DFT results

Task: estimate the MACE-MPA-0 (machine-learned potential) result for zincochromite (Cr2ZnO4) (+1.2% biaxial strain in the (001) plane) (remark: not the ground state; without LO-TO splitting).
Answer: highest zone-center phonon 599 cm⁻¹
Measurements on unstrained Cr2ZnO4 (cubic spinel, Fd-3m) find a highest zone-centre phonon of 692 cm⁻¹ (single crystal, Raman scattering).

Q: What does rSCAN give for Sr2KAsI2 (#187)?
A: The electron effective mass is 0.26 electron masses.

Q: What does MACE-MPA-0+D3(BJ) (machine-learned potential) give for the yttrium gallium nitride Y5GaN6 (#187)?
A: The bulk modulus is 117 GPa.

Task: estimate the r2SCAN+D3(BJ) result for ordered PtS0.75Se1.25 (#156) (P3m1 order with 12% unlike pairs).
Answer: density 8.720 g/cm³, mean distance to the nearest neighbour 2.463 Å, lattice constant a 3.657 Å and lattice constant c 20.90 Å

Q: What does PBE+U give for the mercury cobalt vanadium oxide HgCoVO4 (#63)?
A: The lattice constant a is 5.928 Å, the lattice constant b is 9.112 Å and the lattice constant c is 6.750 Å.

Q: What does PET-OMAD-S (machine-learned potential) give for ordered NiP0.5As0.5 (#187) (+1% biaxial strain in the (0001) plane)?
A: The energy relative to the unstrained cell is 1.945 meV/atom and the mean in-plane stress, positive in tension is 2.347 GPa.

Task: estimate the DFT (PBE) result for a 2D sheet of ReWS3Se (+3% uniaxial strain in its plane, at right angles to a shortest lattice vector).
Answer: lattice constant a 3.161 Å, lattice constant b 5.724 Å, mean distance to the nearest neighbour 2.427 Å, height between the outermost atoms 3.402 Å, shortest distance from Se to its first shell of neighbours 2.526 Å and longest distance from Se to its first shell of neighbours 2.538 Å

Q: What does DFT (PBEsol) give for PbSnSeTe (P4/mmm)?
A: The lattice constant a is 4.405 Å, the lattice constant c is 6.197 Å, the density is 7.354 g/cm³, the mean distance to the nearest neighbour is 3.099 Å, the shortest distance from Sn to its first shell of neighbours is 3.099 Å and the longest distance from Sn to its first shell of neighbours is 3.115 Å.

Task: estimate the DFT (PBEsol) result for TaNb2VO10 (Pm) (-2.25% biaxial strain in the (001) plane, other dimensions held).
Answer: mean distance to the nearest neighbour 1.822 Å, shortest distance from V to its first shell of neighbours 1.608 Å and longest distance from V to its first shell of neighbours 2.022 Å

Q: What does DFT (PBE) give for the cobalt nickel silicide CoNiSi (#156)?
A: The density of states within about 0.2 eV of the Fermi level is 0.728 states/eV per atom.

Task: estimate the DFT-LDA result for ZrSi2N4 (#6) (remark: doubtful).
Answer: hole mass (harmonic mean over directions) 1.565 m_e

Task: estimate the optB88-vdW result for the tantalum niobium nitride Ta2NbN3 (#174) (remark: doubtful).
Answer: density of states within about 0.2 eV of the Fermi level 0.109 states/eV per atom

Task: estimate the GFN1-xTB (tight binding) result for Ga2SiO5 (#62) (-1% biaxial strain in the (010) plane).
Answer: volume 12.0 Å³ per atom

Q: What does DFT (PBEsol) give for CdMg4S5 (R3m)?
A: The formation energy is -1.26 eV per atom.

Task: estimate the DFT (PBEsol) result for a 2D sheet of cadmium lead oxide CdPb5O6 (+1% uniaxial strain in its plane, at right angles to a shortest lattice vector).
Answer: lattice constant a 4.225 Å, lattice constant b 11.60 Å, mean distance to the nearest neighbour 2.252 Å, height between the outermost atoms 2.499 Å, shortest distance from Pb to its first shell of neighbours 2.277 Å and longest distance from Pb to its first shell of neighbours 2.367 Å

Q: What does vdW-DF give for Ga3In2YSc3Sb9 (#157) (remark: doubtful: it includes the strain energy of another functional's geometry)?
A: The formation energy is -0.23 eV per atom.

Task: estimate the DFT (PBE) result for InBPSb (#160).
Answer: transverse speed of sound in a polycrystal 2.927 km/s and elastic Debye temperature 342.9 K

Task: estimate the r2SCAN meta-GGA result for InBP2 (#115) (+3% biaxial strain in the (001) plane).
Answer: volume 18.5 Å³ per atom

Q: What does r2SCAN meta-GGA give for CuZn intermetallic (#166) (+2.25% biaxial strain in the (0001) plane, other dimensions held)?
A: The density of states within about 0.2 eV of the Fermi level is 0.266 states/eV per atom.

Task: estimate the DFT (PBEsol) result for the tungsten chromium nitride WCr2N3 (#187).
Answer: volume 8.7 Å³ per atom

Task: estimate the LAK result for WMoS3Se (P3m1) (+1.2% biaxial strain in the (0001) plane).
Answer: hole mass (harmonic mean over directions) 0.670 m_e

Task: estimate the DFT (PBEsol) result for a 2D sheet of ordered In0.75Ga0.25Se.
Answer: lattice constant a 7.862 Å, lattice constant b 13.62 Å, mean distance to the nearest neighbour 2.545 Å, height between the outermost atoms 5.377 Å, shortest distance from In to its first shell of neighbours 2.619 Å and longest distance from In to its first shell of neighbours 2.755 Å

Q: What does PET-OMat-S (machine-learned potential) give for Ba2LaFe3O9 (P-3m1) (-1% uniaxial strain along [11-20])?
A: The energy relative to the unstrained cell is 0.820 meV/atom and the uniaxial stress, positive in tension is -2.117 GPa.

Q: What does PET-MAD-S 1.6 (machine-learned potential) give for alpha-BiLi?
A: The volume is 23.8 Å³ per atom.

Task: estimate the DFT-LDA result for ordered Sn0.5Ge0.5Se2 (#10) (+3% biaxial strain in the (100) plane, other dimensions held).
Answer: mean in-plane stress, positive in tension 4.063 GPa

Q: What does DFT (PBE) give for ordered Ge0.25Si0.75 (#160) (at 4 GPa) (remark: without LO-TO splitting)?
A: The highest zone-center phonon is 506 cm⁻¹.
When Ge0.25Si0.75 (diamond-type random alloy, Fd-3m) is measured, the highest zone-centre phonon is 502 cm⁻¹ (film, 300 K, Raman scattering).

Task: estimate the DFT (PBE) result for the indium gallium aluminum nitride InGa3Al2N6 (#8) (+2.25% shear strain between [100] and [010]).
Answer: mean distance to the nearest neighbour 1.939 Å, shortest distance from N to its first shell of neighbours 1.869 Å and longest distance from N to its first shell of neighbours 2.176 Å

Q: What does GFN1-xTB (tight binding) give for Pb2SeTe (P4mm) (-0.5% uniaxial strain along [001])?
A: The volume is 28.8 Å³ per atom.

Q: What does HSE06@PBE give for MgPbO2 (P4/nmm) (+1.6% uniaxial strain along [001], other dimensions held)?
A: The calculated smallest direct gap is 2.855 eV.

Task: estimate the PET-OMAD-S (machine-learned potential) result for GeSn2C2 (R3m).
Answer: elastic constant C11 206.8 GPa, elastic constant C12 69.74 GPa, elastic constant C13 21.55 GPa, elastic constant C33 141.1 GPa and elastic constant C44 -21.99 GPa

Task: estimate the DFT (PBEsol) result for Hf2Dy2O7 pyrochlore (+1.5% uniaxial strain along [110], other dimensions held).
Answer: largest spin moment on one atom 4.820 μB and uniaxial stress, positive in tension 4.372 GPa

Q: What does DFT-LDA give for 1T-HfS2 (#164) (+1% uniaxial strain along [11-20])?
A: The calculated band gap is 0.57 eV.
As measured, unstrained HfS2 (1T, CdI2-type, P-3m1) has a band gap of 1.99 eV (300 K, optical absorption).